Simulation summary

With r2SCAN, we obtain for InN$_{4}$Sc$_{2}$Y (space group P2/m, #10) a volume of 13 Å³ per atom.

Calculations on Mo$_{5}$V$_{3}$ (space group P4/mmm, #123) (at 16 GPa) with PBEsol yield a volume of 14 Å³ per atom.

With r²SCAN+rVV10, we obtain for Mg$_{4}$NiRh (space group P2/m, #10) a volume of 17 Å³ per atom.

With LDA, we obtain for scheelite GeO$_{4}$Zr a volume of 10 Å³ per atom. Measurements on GeO4Zr (I41/a) find a volume of 10.41 Å³/atom (diffraction).

With r²SCAN+D3(BJ), we obtain for NbO$_{4}$Sr$_{2}$ (space group I4/mmm, #139) (at 5 GPa) a volume of 14 Å³ per atom.

Calculations on VNi2Zn (space group P4/mmm) with PBEsol yield a volume of 11 Å³ per atom.

Calculations on Ge$_{2}$Si (space group Imm2, #44) with TM yield a volume of 21 Å³ per atom.

With vdW-DF3-opt1, we obtain for O$_{9}$Se$_{4}$ (space group R$\bar{3}$, #148) a volume of 12 Å³ per atom.

With PBEsol, we obtain for Au$_{2}$Cd$_{3}$Ir (space group P4/mmm, #123) a volume of 17 Å³ per atom.

Calculations on MoNTi (space group P4/mmm, #123) with PET-OMat-S (machine-learned potential) yield a volume of 12 Å³ per atom.

Calculations on AgFeSb (space group P4/nmm) with r2SCAN yield a volume of 19 Å³ per atom.

With PBEsol, we obtain for Ag$_{2}$Ca$_{3}$Pd (space group P4/mmm, #123) a volume of 23 Å³ per atom.

Calculations on CTa$_{2}$ (space group Pnnm, #58) with HSE06 yield a volume of 14 Å³ per atom. When CTa2 (P-3m1) is measured, the volume is 13.77 Å³/atom (293 K, diffraction).

With optB88-vdW, we obtain for AlPdPt$_{2}$ (space group Fmmm, #69) a volume of 15 Å³ per atom.

With SevenNet-l3i5 (machine-learned potential), we obtain for A15 Fe (space group Pm$\bar{3}$n, #223) a volume of 11 Å³ per atom. Experiment gives Fe (Im-3m) a volume of 11.73 Å³/atom (diffraction).

Calculations on PbSi$_{5}$Sn$_{2}$ (space group P$\bar{4}$2m, #111) with PET-MAD-S 1.6 (machine-learned potential) yield a volume of 26 Å³ per atom.

With r2SCAN, we obtain for Al$_{5}$MgPt (space group P4/mmm, #123) a volume of 17 Å³ per atom.

Calculations on Cs$_{2}$I$_{6}$KTl$_{3}$ (space group Cm, #8) with r2SCAN yield a volume of 49 Å³ per atom.

Calculations on CuAu-ordered AlGaN2 (space group P-4m2) with MS0 yield a volume of 11 Å³ per atom.

Calculations on CaCd$_{2}$Te$_{5}$Zn$_{2}$ (space group R3m, #160) with LDA yield a volume of 32 Å³ per atom.

Calculations on Si$_{3}$Sn (space group Pmmn, #59) with r²SCAN+rVV10 yield a volume of 23 Å³ per atom.

Calculations on GeMo$_{2}$Si$_{7}$W$_{2}$ (space group I4mm, #107) (at 4.5 GPa) with optB88-vdW yield a volume of 14 Å³ per atom.

With SevenNet-0 (machine-learned potential), we obtain for Ge3Si3C2 (space group Pmm2) (at 6 GPa) (remark: doubtful: it relaxed to a cell whose proportions differ from the given one's by over 8%) a volume of 15 Å³ per atom.

With HSE06, we obtain for BaBiSe$_{3}$ (space group Imma, #74) a volume of 32 Å³ per atom. Experimentally, BaBiSe3 (P212121) has a volume of 30.14 Å³/atom (diffraction).

With r2SCAN, we obtain for AuBr$_{3}$Fr$_{4}$ (space group Cmmm, #65) a volume of 52 Å³ per atom.

With SCAN+rVV10, we obtain for A15 Ta3Au (space group Pm-3n) (+0.5% uniaxial strain along [001]) a volume of 17 Å³ per atom. When unstrained Ta3Au (Pm-3n) is measured, the volume is 17.78 Å³/atom (diffraction).

Calculations on SiV$_{5}$ (space group Cmmm, #65) with r2SCAN yield a volume of 13 Å³ per atom.

Calculations on Pt$_{2}$SrYZn$_{2}$ (space group P$\bar{3}$m1, #164) with HSE06 yield a volume of 22 Å³ per atom.

Calculations on As$_{2}$B$_{2}$GaN (space group P3m1, #156) with PBEsol yield a volume of 13 Å³ per atom.

With MACE-MPA-0 (machine-learned potential), we obtain for SnHg2TeSSe (space group P21) a volume of 35 Å³ per atom.

Calculations on AlW$_{2}$ (space group I4/mcm, #140) with HSE06 yield a volume of 15 Å³ per atom.

Calculations on C$_{3}$GeSi$_{3}$Sn$_{5}$ (space group Cm, #8) ((010) plane strained biaxially by +1%) with LDA yield a volume of 20 Å³ per atom.